Computed values

stannous chlorofluoride (Aem2, no. 39) by r2SCAN → volume 22.4 Å³ per atom; vs lab value: SnClF (Pnma): volume = 22.59 Å³/atom (diffraction)
Rb2Cr3Se4 (Cm) by HSE06 → computed least direct gap 1.49 eV